Calculated properties

| Compound | Space group | Case | measured | Theory | Remark | Highest phonon wavenumber at q = 0 (without LO–TO splitting) [cm^-1] |
|---|---|---|---|---|---|---|
| EuSnO2S | P4/mmm, No. 123 | - | - | MACE-MPA-0 (machine-learned potential) | without LO-TO splitting | 582 |
| InS | C2/m | +3% biaxial strain in the (010) plane, other dimensions held | unstrained InS (Pnnm): highest zone-centre phonon = 317.6 cm⁻¹ (single crystal, 300 K, Raman scattering) | DFT (LDA) | without LO-TO splitting | 278 |
| Mg2PdAg | P4/mmm, No. 123 | +3.6% biaxial strain in the (110) plane | - | PET-OMat-S (machine-learned potential) | without LO-TO splitting | 248 |
| rock-salt YAs | Fm-3m | - | - | rev-vdW-DF2 | without LO-TO splitting | 183 |